Cd3Mg2S4Se (space group R3m)
functional: PET-OMat-S (machine-learned potential)
atomic volume: 25.6 Å³ per atom

Ba2SrO3 (space group #164)
functional: SevenNet-l3i5 (machine-learned potential)
atomic volume: 20.5 Å³ per atom

Cs2Ag2Br5I (space group Fmm2)
functional: PET-OMat-S (machine-learned potential)
atomic volume: 36.6 Å³ per atom

Sn5Ge6Si3 (space group #160), -0.5% (0001) biaxial strain
functional: GFN1-xTB (tight binding)
atomic volume: 26.5 Å³ per atom

HfNb2VC4 (space group #160), +0.5% (0001) biaxial strain
functional: PBE
atomic volume: 11.1 Å³ per atom

In5GaN6 (space group #156)
functional: PET-OMAD-S (machine-learned potential)
atomic volume: 14.8 Å³ per atom

ordered In0.875Al0.125P0.25As0.75 (space group #6), 4 GPa
functional: LDA
atomic volume: 24.8 Å³ per atom

InBN2 (space group #187)
functional: LDA
atomic volume: 11.0 Å³ per atom

ordered HgSe0.25S0.25Te0.5 (space group #123)
functional: r2SCAN+rVV10
atomic volume: 24.9 Å³ per atom

GaAlO3 (space group #155), +1% (0001) biaxial strain
functional: PBEsol
atomic volume: 9.3 Å³ per atom

CsCl-type RuAl
functional: PET-OMAD-S (machine-learned potential)
atomic volume: 13.2 Å³ per atom
lab value: volume 13.39 Å³/atom (diffraction)

wurtzite CdSe (space group P63mc)
functional: Stillinger-Weber (force field)
atomic volume: 27.7 Å³ per atom
lab value: volume 28.05 Å³/atom (diffraction)

Cr2PtBC (space group #63)
functional: PBE
atomic volume: 10.1 Å³ per atom

TiO2-II (space group Pbcn), +1.5% biaxial strain in the (100) plane
functional: MACE-MPA-0 (machine-learned potential)
atomic volume: 10.7 Å³ per atom
lab value: unstrained TiO2 (P42/mnm): volume 10.39 Å³/atom (300 K, diffraction)

ordered Mg0.5Cd0.5Se (space group #156)
functional: PBE
atomic volume: 28.2 Å³ per atom

HfSSe (space group #164), 12% unlike-species pairs, P-3m1 ordering
functional: r2SCAN+D3(BJ)
atomic volume: 23.6 Å³ per atom

Pd3Pb2S2 (space group #166), +2% [11-20] uniaxial strain
functional: PBEsol
atomic volume: 20.2 Å³ per atom

YGaP2 (space group #115)
functional: PET-OMAD-S+D3(BJ) (machine-learned potential)
atomic volume: 24.3 Å³ per atom

LiBiZr2S6 (space group #25)
functional: LDA
atomic volume: 24.9 Å³ per atom

GeSi13 (space group #8), -1.5% (001) biaxial strain
functional: Tersoff (force field)
atomic volume: 19.9 Å³ per atom

Ti3NiSi4 (space group Pm), +0.5% uniaxial strain along [010]
functional: LDA
atomic volume: 13.5 Å³ per atom

hexagonal diamond Si, +1.6% [0001] uniaxial strain
functional: rSCAN
atomic volume: 20.4 Å³ per atom
lab value: unstrained Si (Fd-3m): volume 20.02 Å³/atom (diffraction)

B2 ZnRh
functional: r2SCAN
atomic volume: 13.4 Å³ per atom

Sr2TiRuO6 (space group #87), +1.5% [001] uniaxial strain
functional: PBEsol
atomic volume: 11.9 Å³ per atom